Compound & Symmetry & Case & experiment & Theory & Remark & Result \\
\hline
wolframite-type InVO$_{4}$ & - & manganese dopant on an indium site, on 1 of 4 sublattice sites & - & PBEsol & doubtful & theoretical width of the largest electronic gap close to E$_{F}$ 0.667 eV \\
triclinic Cu$_{2}$HfS$_{2}$Se & P$\bar{1}$ & - & - & r²SCAN+SOC & - & theoretical width of the largest electronic gap close to E$_{F}$ 0.896 eV; theoretical E$_{LUMO}$ − E$_{HOMO}$ 0.896 eV \\
tetragonal Y$_{2}$WO$_{6}$ (yttrium tungsten oxide) & P4$_{2}$/mnm & - & - & MS-PBEl & - & theoretical width of the largest electronic gap close to E$_{F}$ 2.918 eV; theoretical E$_{LUMO}$ − E$_{HOMO}$ 2.918 eV \\
cubic Ag$_{4}$TeO$_{4}$S & P2$_{1}$3 & - & - & rMS-RPBEl & - & theoretical width of the largest electronic gap close to E$_{F}$ 1.016 eV; theoretical E$_{LUMO}$ − E$_{HOMO}$ 1.016 eV \\
HgZn2SeTe2 & P3m1 & I substituting for Se (next to 4 Zn), 1 in 6 & - & HSE06 & - & theoretical width of the largest electronic gap close to E$_{F}$ 0.304 eV; theoretical E$_{LUMO}$ − E$_{HOMO}$ 0.000 eV \\
rhombohedral YSc$_{2}$AlO$_{6}$ (yttrium scandium aluminum oxide) & R3 & - & - & r²SCAN0 & - & theoretical width of the largest electronic gap close to E$_{F}$ 7.429 eV; theoretical E$_{LUMO}$ − E$_{HOMO}$ 7.429 eV \\
orthorhombic YCuO$_{3}$ (yttrium copper oxide) & Pbcm & mercury dopant on a copper site, on 1 of 8 sublattice sites & - & HSE06 & - & theoretical width of the largest electronic gap close to E$_{F}$ 1.617 eV; theoretical E$_{LUMO}$ − E$_{HOMO}$ 1.617 eV; total magnetic moment per cell 1 Bohr magnetons; largest on-site spin moment 0.252 Bohr magnetons \\
trigonal Mg$_{2}$SiO$_{4}$ & P$\bar{3}$m1 & bismuth dopant on a silicon site, on 1 of 6 sublattice sites & undoped Mg2SiO4 (forsterite, Pnma): band gap 8.4 eV (single crystal) & rSCAN & - & theoretical width of the largest electronic gap close to E$_{F}$ 3.101 eV; theoretical E$_{LUMO}$ − E$_{HOMO}$ 0.742 eV \\
cubic BaY$_{2}$O$_{4}$ (barium yttrium oxide) & Fd$\bar{3}$m & - & - & HISS & - & theoretical width of the largest electronic gap close to E$_{F}$ 5.533 eV; theoretical E$_{LUMO}$ − E$_{HOMO}$ 5.533 eV \\
Ga6AlSb7 & Cm & - & - & M06-2X & - & theoretical width of the largest electronic gap close to E$_{F}$ 3.239 eV; theoretical E$_{LUMO}$ − E$_{HOMO}$ 3.239 eV \\
orthorhombic YScIn$_{2}$N$_{4}$ (yttrium scandium indium nitride) & Cmmm & neutral oxygen interstitial, 32-atom supercell & - & HSE06 & - & theoretical width of the largest electronic gap close to E$_{F}$ 1.342 eV; theoretical E$_{LUMO}$ − E$_{HOMO}$ 1.342 eV \\
trigonal Zr$_{2}$TiS$_{6}$ (zirconium titanium sulfide) & P$\bar{3}$m1 & - & - & BEEF-vdW & - & theoretical width of the largest electronic gap close to E$_{F}$ 0.454 eV; theoretical E$_{LUMO}$ − E$_{HOMO}$ 0.454 eV \\
tetragonal Li$_{2}$BeSiTe$_{4}$ & I$\bar{4}$ & boron dopant on a beryllium site, on 1 of 4 sublattice sites & - & LDA & - & theoretical width of the largest electronic gap close to E$_{F}$ 1.332 eV; theoretical E$_{LUMO}$ − E$_{HOMO}$ 0.000 eV \\
triclinic Y$_{2}$C$_{3}$N$_{6}$ & P$\bar{1}$ & rhodium dopant on an yttrium site, on 1 of 6 sublattice sites & - & DD-PBE0 & - & theoretical width of the largest electronic gap close to E$_{F}$ 2.414 eV; theoretical E$_{LUMO}$ − E$_{HOMO}$ 2.414 eV \\
K4CdBi2 & R-3m & neutral Bi vacancy, 28-atom cell & - & B1WC & - & theoretical width of the largest electronic gap close to E$_{F}$ 0.758 eV; total magnetic moment per cell 1 Bohr magnetons; largest on-site spin moment 0.055 Bohr magnetons \\
triclinic CaCrP$_{2}$O$_{7}$ & P$\bar{1}$ & neutral vacant calcium site, 44-atom supercell & - & HSE06 & not the ground state & theoretical width of the largest electronic gap close to E$_{F}$ 1.697 eV; theoretical E$_{LUMO}$ − E$_{HOMO}$ 1.697 eV; total magnetic moment per cell 14 Bohr magnetons; largest on-site spin moment 3.317 Bohr magnetons \\
triclinic Al$_{3}$PAsSb & P1 & titanium dopant on an aluminum site (site 6 of 6), on 1 of 24 sublattice sites & - & r²SCAN+D3(BJ)-ATM & - & theoretical width of the largest electronic gap close to E$_{F}$ 0.499 eV; theoretical E$_{LUMO}$ − E$_{HOMO}$ 0.499 eV \\
tetragonal Ga$_{2}$Se$_{2}$Te & I4$_{1}$md & tin dopant on a tellurium site, on 1 of 8 sublattice sites & - & mBJ & - & theoretical width of the largest electronic gap close to E$_{F}$ 1.411 eV; theoretical E$_{LUMO}$ − E$_{HOMO}$ 1.411 eV \\
monoclinic ordered Cd$_{0.5}$Hg$_{0.375}$Zn$_{0.125}$S & Pm & - & - & HSE06 & - & theoretical width of the largest electronic gap close to E$_{F}$ 1.429 eV; theoretical E$_{LUMO}$ − E$_{HOMO}$ 1.429 eV \\
triclinic La$_{5}$NO$_{2}$S$_{4}$ & P$\bar{1}$ & germanium dopant on a nitrogen site, on 1 of 4 sublattice sites & - & HSE06 & - & theoretical width of the largest electronic gap close to E$_{F}$ 0.925 eV; theoretical E$_{LUMO}$ − E$_{HOMO}$ 0.721 eV; total magnetic moment per cell 1 Bohr magnetons; largest on-site spin moment 0.375 Bohr magnetons \\
ilmenite NiTiO$_{3}$ & R$\bar{3}$ & palladium dopant on a nickel site, on 1 of 8 sublattice sites & - & PBEsol & not the ground state & theoretical width of the largest electronic gap close to E$_{F}$ 0.489 eV; theoretical E$_{LUMO}$ − E$_{HOMO}$ 0.489 eV \\
wolframite-type MgWO$_{4}$ & - & - & band gap 4.06 eV (wolframite, monoclinic) & mBEEF & - & theoretical width of the largest electronic gap close to E$_{F}$ 3.662 eV; theoretical E$_{LUMO}$ − E$_{HOMO}$ 3.662 eV \\
Cu$_{2}$ZrS$_{3}$ (copper zirconium sulfide) & - & 2D sheet & - & HSE12 & - & theoretical width of the largest electronic gap close to E$_{F}$ 1.910 eV; theoretical E$_{LUMO}$ − E$_{HOMO}$ 1.910 eV \\
orthorhombic CsMg$_{3}$CdAs$_{3}$ (cesium magnesium cadmium arsenide) & Pmm2 & neutral magnesium antisite on the cadmium site, 32-atom supercell & - & PBEsol & - & theoretical width of the largest electronic gap close to E$_{F}$ 1.020 eV; theoretical E$_{LUMO}$ − E$_{HOMO}$ 1.020 eV \\
tetragonal ordered Cd$_{0.5}$Zn$_{0.5}$S$_{0.5}$Se$_{0.5}$ & P$\bar{4}$m2 & phosphorus dopant on a sulfur site, on 1 of 8 sublattice sites & Cd0.5Zn0.5S0.5Se0.5 (wurtzite, P63mc): band gap 2.45 eV (film, 300 K, optical transmission) & HSE06 & - & theoretical width of the largest electronic gap close to E$_{F}$ 1.818 eV; theoretical E$_{LUMO}$ − E$_{HOMO}$ 0.000 eV \\
La2PdZnO6 & R-3 & Cd substituting for Zn, 1 in 4 & - & RS-DDH & - & theoretical width of the largest electronic gap close to E$_{F}$ 2.627 eV; theoretical E$_{LUMO}$ − E$_{HOMO}$ 2.627 eV \\
β-ZnP2 & P21/c & - & band gap 1.6 eV (beta, monoclinic, exciton optical spectroscopy) & r2SCAN & - & theoretical width of the largest electronic gap close to E$_{F}$ 0.966 eV; theoretical E$_{LUMO}$ − E$_{HOMO}$ 0.966 eV \\
wurtz-stannite Li$_{2}$CdGeO$_{4}$ & - & mercury dopant on a cadmium site, on 1 of 4 sublattice sites & - & LDA & - & theoretical width of the largest electronic gap close to E$_{F}$ 1.976 eV; theoretical E$_{LUMO}$ − E$_{HOMO}$ 1.976 eV \\
triclinic NiCO$_{5}$ & P1 & - & - & DD-r²SCANH & doubtful: a missing or small moment may come from starting with too little spin, or none & theoretical width of the largest electronic gap close to E$_{F}$ 2.722 eV; theoretical E$_{LUMO}$ − E$_{HOMO}$ 2.722 eV \\
orthorhombic ordered In$_{0.5}$Ga$_{0.5}$As$_{0.25}$Sb$_{0.75}$ & Amm2 & neutral arsenic antisite on the antimony site (site 1 of 2), 32-atom supercell & - & r²SCAN50 & - & theoretical width of the largest electronic gap close to E$_{F}$ 1.723 eV; theoretical E$_{LUMO}$ − E$_{HOMO}$ 1.723 eV \\
ZrS2Br2 & - & sheet & - & WC & - & theoretical width of the largest electronic gap close to E$_{F}$ 1.494 eV; theoretical E$_{LUMO}$ − E$_{HOMO}$ 1.494 eV \\
rhombohedral ordered Cd$_{0.75}$Zn$_{0.25}$Se$_{0.5}$Te$_{0.5}$ & R3m & - & - & HSE06 & - & theoretical width of the largest electronic gap close to E$_{F}$ 1.094 eV; theoretical E$_{LUMO}$ − E$_{HOMO}$ 1.094 eV \\